Computed values

Q: What does r2SCAN+rVV10 give for rhombohedral Si3C (space group R3m) (at a pressure of 5 GPa)?
A: The density of states within about 0.2 eV of the Fermi level is 0.174 states/eV per atom and the mean Fermi velocity is 7.443 10⁵ m/s.

Q: What does r2SCAN give for orthorhombic Ni2Al (space group Cmc2_1)?
A: The density of states within about 0.2 eV of the Fermi level is 0.718 states/eV per atom.

Task: estimate the mBEEF result for L12 titanium trialuminide (space group Pm-3m) (biaxially strained by +0.5% in the (001) plane).
Answer: density of states within about 0.2 eV of the Fermi level 0.550 states/eV per atom, mean Fermi velocity 5.364 10⁵ m/s, energy relative to the unstrained cell 3.298 meV/atom and mean in-plane stress, positive in tension 1.595 GPa

Q: What does r2SCAN+D3(BJ)-ATM give for cubic sodium (Na) (space group Im-3m) (biaxially strained by -0.75% in the (111) plane)?
A: The density of states within about 0.2 eV of the Fermi level is 0.432 states/eV per atom, the mean Fermi velocity is 11.30 10⁵ m/s, the Drude plasma energy (mean over directions) is 6.234 eV, the Drude plasma energy (in the basal plane) is 6.236 eV, the Drude plasma energy (along c) is 6.231 eV and the resistivity times mean free path, ρλ (mean over directions) is 13.87 10⁻¹⁶ Ω m².
Measurements on unstrained Na (Im-3m) find a plasma energy of 5.7 eV (by fitting optical data) and a plasma energy of 5.91 eV (from optical plasma edge, core polarisation neglected).